First-principles data

## FePt6Ni (P4/mmm, no. 123)
MACE-MPA-0 (machine-learned potential) results
ΔH_f: -0.13 eV per atom

## GdAgOS (P4/nmm, no. 129), on the lattice of GdAgOSe
DD-r²SCANH results
calculated energy gap: 2.31 eV

## Pd4NiCuGa2 (P4/mmm)
LDA (VWN) results
density of states within about 0.2 eV of the Fermi energy: 0.445 states/eV per atom

## YGaO3 (Pm-3m, no. 221), on the lattice of LaGaO3
DFT (PBEsol) results
hole eff. mass (directional harmonic avg.): 0.780 mₑ

## SnCl3Br (Pmn21, no. 31), at 2 GPa
PBEsol+D3(BJ) results
calculated energy gap: 2.63 eV

## Sr7In3O2 (Cmmm, no. 65), -1% uniaxial strain along [100]
DFT (r2SCAN) results
density of states within about 0.4 eV of the Fermi energy: 0.394 states/eV per atom
strain energy E_s: 0.598 meV per atom
stress along the uniaxial loading direction (positive for tension): -0.564 GPa

## HfZr4N5 (I4/mmm, no. 139), +2.25% biaxial strain in the (110) plane, other dimensions held
DFT (PBEsol) results
density of states within about 0.2 eV of the Fermi energy: 0.336 states/eV per atom
strain energy E_s: 23.51 meV per atom
direction-averaged in-plane stress σ_ip (positive for tension): 13.74 GPa

## C7H6ClNO2 (P-1, no. 2), at 3 GPa
rVV10 results
calculated energy gap: 3.19 eV

## Cs2Mg2KTlTe4 (Cm)
DFT (PBEsol) results
hole eff. mass (directional harmonic avg.): 0.675 mₑ

## CHCl3 (P63, no. 173), at 3 GPa
DFT-LDA results
hole eff. mass (directional harmonic avg.): 2.908 mₑ

## V3NbFe2 (P4/mmm)
DFT-LDA results
V/N: 12.5 A^3/atom

## Cr2AgCu (P4/mmm, no. 123)
DFT (r2SCAN) results
ΔH_f: 0.25 eV per atom

## La2GaTe (R-3m, no. 166)
hybrid DFT (HSE06) results
lowest optical phonon frequency at Γ (imaginary shown as negative): 93.92 cm⁻¹

## Mn2Sb3 (R-3c, no. 167)
PET-OMat-S (machine-learned potential) results
Hill-averaged shear modulus G_H: 26.75 GPa
Hill-averaged Young's modulus: 68.29 GPa
second-order elastic constant C11: 66.96 GPa
second-order elastic constant C12: 36.75 GPa
second-order elastic constant C13: 42.65 GPa
second-order elastic constant C33: 85.71 GPa

## CaPbF6 (R-3, no. 148)
r²SCAN+D3(BJ) results
remark: doubtful
hole eff. mass (directional harmonic avg.): 2.573 mₑ

## C28H16N2 (C2/c)
HSE06+D3 results
unit cell dimension a: 10.92 angstrom
length of lattice vector b: 23.91 angstrom
crystal density: 1.325 g/cm³
mean nearest-neighbour (NN) spacing: 1.161 angstrom
β (conventional cell): 97.46 deg
d_min(C–first shell): 1.080 angstrom
measured: a = 11.053, b = 23.965, c = 7.263 Å (190 K, on the paper's own axes)

## C2Si3 (Imma, no. 74), at 4.5 GPa
DFT (r2SCAN) results
V/N: 12.0 A^3/atom

## Hf6MnAs2 (P-62m, no. 189)
r²SCAN+rVV10 results
density of states within about 0.2 eV of the Fermi energy: 0.637 states/eV per atom
spin polarization near E_F: -5.27 %
highest spin moment of any atom: 2.317 μ_B

## InSbTe2 (R3m, no. 160)
rVV10 results
remark: without LO-TO splitting
maximum zone-center phonon frequency (no LO-TO splitting): 134 cm⁻¹

## CuAg2Se (C2/m, no. 12)
DFT (PBEsol) results
density of states within about 0.2 eV of the Fermi energy: 0.224 states/eV per atom

## Ti2Cr (I4/mmm, no. 139), +3% biaxial strain in the (001) plane
DFT (PBEsol) results
density of states within about 0.2 eV of the Fermi energy: 1.838 states/eV per atom
Fermi velocity averaged over the Fermi surface: 2.307 10⁵ m/s
strain energy E_s: 18.73 meV per atom
direction-averaged in-plane stress σ_ip (positive for tension): 6.306 GPa

## Sc3Rh2Pt (P4/mmm, no. 123), -2% biaxial strain in the (001) plane
HISS results
calculated energy gap: 0.00 eV

## HgSnS (P3m1, no. 156)
DFT (r2SCAN) results
calculated lowest direct band-gap energy E_dir: 1.006 eV

## TiCoNiCu (Pmmm, no. 47)
DFT-LDA results
density of states within about 0.2 eV of the Fermi energy: 0.239 states/eV per atom
Fermi velocity averaged over the Fermi surface: 3.015 10⁵ m/s